Calculated properties

Crystal  Space group  System  Theory  Remark  Result  measured
monoclinic C18H10I2N2  #14  -  SCAN  -  electron effective mass m* 3.06 m₀  -
tetragonal manganese copper nickel telluride (MnCu2NiTe4)  #111  -  DFT (r2SCAN)  -  density of states within about 0.4 eV of the Fermi energy 0.585 states/eV per atom; maximum local spin moment 3.792 Bohr magnetons  -
trigonal Mg5ZnSe3Te3  #156  under biaxial strain of +1.5% in the (11-20) plane  HLE17  -  electron effective mass m* 0.23 m₀  -
orthorhombic intermetallic Ag7In  #69  -  DFT-PBEsol  -  bulk modulus 113 GPa  -
rhombohedral lead cadmium tin telluride (Pb3CdSnTe5)  #160  -  PET-OMAD-S (machine-learned potential)  -  atomic volume 31.6 Å³ per atom  -
TaNi3Si5  Imm2  -  DFT-PBEsol  -  density of states within about 0.2 eV of the Fermi energy 0.465 states/eV per atom  -
orthorhombic strontium copper oxide (SrCuO2)  #65  with the lattice vectors of SrAgO2  DFT (r2SCAN)  -  density of states within about 0.2 eV of the Fermi energy 0.457 states/eV per atom  -
tetragonal Zn3Se2Te  #119  -  LAK  -  strong-absorption onset (α = 10 μm⁻¹) 3.124 eV; R(589 nm) 22.81 %; refractive index at 589 nm 2.816; imaginary refractive index (589 nm) 0.177; refractive index at 193 nm 1.772; imaginary refractive index (193 nm) 2.125  -
triclinic Au2HPSe4  #1  -  MS-PBEl  doubtful  electron effective mass m* 0.84 m₀  -
hexagonal magnesium copper germanide (Mg2Cu3Ge)  #194  -  SevenNet-0 (machine-learned potential)  -  ΔHf -0.21 eV/atom  -
NaAgBaCrV2O8  P3m1  -  hybrid DFT (HSE06)  -  maximum local spin moment 3.113 Bohr magnetons  -
tetragonal intermetallic RuIr8  #139  -  vdW-DF3-opt2  -  density of states within about 0.2 eV of the Fermi energy 0.854 states/eV per atom  -
orthorhombic molybdenum vanadium sulfide (Mo3VS8)  #63  -  MS-PBEl  doubtful: it includes the strain energy of another functional's geometry  energy relative to the Pmm2 ordering 5.007 meV per atom  -
BaSrMnSbO6  F-43m  -  DFT (r2SCAN)  -  net magnetic moment μ 0.40 μ_B/atom  -
orthorhombic PtNO2F6  #65  uniaxially strained by +1.6% along [010]  DFT (LDA)  -  density of states within about 0.2 eV of the Fermi energy 0.731 states/eV per atom; spin polarization ratio near the Fermi energy -55.60 %; maximum local spin moment 0.418 Bohr magnetons  -
rhombohedral Rb3K2CuAsP  #166  ordered, space group R-3m, 100% unlike pairs  hybrid DFT (HSE06)  -  calculated energy gap 1.43 eV  -
monoclinic ordered Hf0.5Ti0.5SSe  #10  -  r²SCAN+D3(BJ)  -  calculated energy gap 0.28 eV  -
rhombohedral yttrium scandium indium nitride (YSc2In2N5)  #160  -  MACE-MPA-0 (machine-learned potential)  -  atomic volume 12.8 Å³ per atom  -
TiNiAl6  C2/m  C2/m order with 83% unlike pairs  MEAM (force field)  doubtful: it relaxed to a cell whose proportions differ from the given one's by over 8%  bulk modulus 119 GPa  -
rhombohedral manganese tin sulfide (Mn3Sn2S2)  #166  -  WC  doubtful: it includes the strain energy of another functional's geometry  ΔHf -0.41 eV/atom  -
monoclinic intermetallic AgPd3Au2Sn8  #6  -  hybrid DFT (HSE06)  -  atomic volume 22.4 Å³ per atom  -
C28H22O2S4  P21/c  at 1.5 GPa  r²SCAN+D3(BJ)  -  lowest optical-branch frequency at the BZ center (negative for an imaginary mode) 18.57 cm⁻¹  -
tetragonal GeSc2Te4  #82  -  hybrid DFT (HSE06)  -  calculated minimum direct energy gap 1.494 eV; harmonic average of the effective mass of holes over crystal directions 0.645 m₀  -
Ba2SbBr  R-3m  -  HSEsol  -  atomic volume 40.9 Å³ per atom  -
cubic elemental silver (Ag)  #229  uniaxially strained by +3.6% along [001]  MACE-MPA-0 (machine-learned potential)  -  energy relative to the unstrained structure -0.786 meV per atom; uniaxial stress (+ tensile, − compressive) -0.469 GPa  -
antifluorite magnesium germanide  -  -  MACE-MPA-0 (machine-learned potential)  -  atomic volume 21.7 Å³ per atom  -
AgSbTe2  Cmmm  -  hybrid DFT (HSE06)  -  atomic volume 27.8 Å³ per atom  AgSbTe2 (P4/mmm): volume = 27.91 Å³/atom (293 K, diffraction)
monoclinic HfO2  P21/c  -2.25% biaxial strain in the (001) plane, other dimensions held  mBJ  -  calculated minimum direct energy gap 5.810 eV  unstrained HfO2 (monoclinic, P21/c): smallest direct gap = 5.61 eV (powder, 300 K, diffuse reflectance)
rhombohedral indium selenide (In3Se)  #166  -  DFT (r2SCAN)  -  ΔHf -0.28 eV/atom  -
CdCu2O3  Cmmm  -  DFT-PBEsol  -  density of states within about 0.2 eV of the Fermi energy 0.316 states/eV per atom  -
tetragonal uranium iron germanide (UFe2Ge2)  #139  uniaxially strained by +1% along [001]  DFT-PBEsol  -  lattice parameter a 3.975 Å; c 9.565 Å; mass per unit volume 10.88 g/cm^3; average nearest-neighbour interatomic distance 2.454 Å; min. Fe–1NN distance 2.300 Å; longest Fe–neighbour distance in the first coordination sphere 2.300 Å  unstrained UFe2Ge2 (ThCr2Si2 type, I4/mmm): a = 4.024, c = 9.964 Å
cubic CsPo  #216  -  DFT-PBEsol  -  atomic volume 82.0 Å³ per atom  -